r2SCAN+D4 gives PbTaSe<sub>2</sub> (P-6m2, #187) a unit cell dimension a of 3.454 Å and a length of lattice vector c of 9.379 Å. In the lab, it shows a = 3.45, c = 9.35 Å (alpha phase, hexagonal, X-ray diffraction).
DFT (PBE) gives GaCl<sub>3</sub> (C2/m, #12) a unit cell dimension a of 12.916 Å, a lattice parameter b of 7.708 Å, a length of lattice vector c of 7.612 Å and a β of 127.39 °.
HSE06+D3 gives Ruddlesden–Popper Sr<sub>3</sub>Ti<sub>2</sub>O<sub>7</sub> a unit cell dimension a of 3.856 Å and a length of lattice vector c of 20.083 Å. Experimentally, it has a = 3.901, c = 20.339 Å (Rietveld refinement of powder X-ray diffraction).
DFT (LDA) predicts that Cr<sub>2</sub>AlC MAX phase (P6<sub>3</sub>/mmc, #194) has a unit cell dimension a of 2.790 Å and a length of lattice vector c of 12.477 Å. Measurements on it find a = 2.86, c = 12.8 Å.
SCAN gives rocksalt MgS (Fm-3m, #225) a unit cell dimension a of 5.187 Å. In the lab, it shows a = 5.2 Å (298 K, X-ray powder diffraction).
vdW-DF3-opt2 predicts that Cu<sub>6</sub>Sn<sub>5</sub> (C2/c, #15) has a unit cell dimension a of 11.047 Å, a lattice parameter b of 7.321 Å, a length of lattice vector c of 9.891 Å and a β of 98.68 °. When it is measured, a = 11.022, b = 7.282, c = 9.827 Å (on the paper's own axes).
DFT (PBE) gives MnP-type PtGe (Pnma, #62) a unit cell dimension a of 5.829 Å, a lattice parameter b of 3.751 Å and a length of lattice vector c of 6.175 Å. Measurements on PtGe (Pnma) find a = 5.75, b = 3.72, c = 6.11 Å (powder, X-ray diffraction, on the paper's own axes).
AM05 predicts that K<sub>2</sub>Hg(CN)<sub>4</sub> (Fd-3m, #227) has a unit cell dimension a of 12.956 Å. Experiment gives K2Hg(CN)4 (Fd-3m) a = 12.76 Å (spinel).
rev-vdW-DF2 predicts that cubic Na<sub>2</sub>WO<sub>4</sub> has a unit cell dimension a of 9.141 Å. In the lab, it shows a = 9.13 Å (298 K, time-of-flight neutron powder diffraction).
MS2 gives D023 HfAl3 (I4/mmm) a unit cell dimension a of 3.966 Å and a length of lattice vector c of 17.038 Å. In experiments on it, a = 3.98 Å (ZrAl3 type (DO23), slightly Al-rich).
DFT (PBE) predicts that antifluorite Na2Se (Fm-3m) has a unit cell dimension a of 6.848 Å. In experiments on Na2Se (Fm-3m), a = 6.81 Å (fluorite, X-ray diffraction).
rev-vdW-DF2 gives vacancy-ordered double perovskite Rb<sub>2</sub>SnBr<sub>6</sub> a unit cell dimension a of 10.640 Å. When it is measured, a = 10.577 Å (single crystal, 101 K, single-crystal X-ray diffraction).